monoclinic Nb2S (C2/m) | r2SCAN+D4 | volume: 17.5 Å³/atom
rhombohedral sodium metaniobate (R3c) | DFT-r2SCAN | volume: 12.0 Å³/atom; vs expt.: volume = 11.93 Å³/atom (84 K, diffraction)
ThAgAsO (P4/nmm) | DFT-r2SCAN | density: 9.75 g/cm³ | energy above competing phases: -15 meV/atom | cohesive energy: 5.66 eV/atom
cubic Nb4SrNa3O12 (Im-3) | DFT-r2SCAN | density: 4.94 g/cm³ | energy above competing phases: -12 meV/atom | cohesive energy: 6.10 eV/atom | states at Fermi level: 0.16 per eV per atom
trigonal Ag49GeBi29 (P3) | a learned potential, on a structure that the potential relaxed and DFT didn't | volume by a learned potential, on a structure that it relaxed and DFT didn't: 23.60 Å³ per atom | formation energy by a learned potential, on a structure that it relaxed and DFT didn't: 0.047 eV per atom | energy above rivals by a learned potential, on a structure that it relaxed and DFT didn't: 47 meV per atom
Er3PdCu (R3), (01-15) surface | DFT-r2SCAN | surface energy: 1.18 J/m2
Cu3Au-type Mn3Sb, (111) surface plane | RPBE | adsorption energy of H by RPBE: -0.48 eV | adsorption energy of OH by RPBE: -0.54 eV | adsorption energy of H less that of OH by RPBE: 0.06 eV
trigonal Zn2Rh3Fe (P-3m1) | DFT-r2SCAN | formation energy: -0.40 eV/atom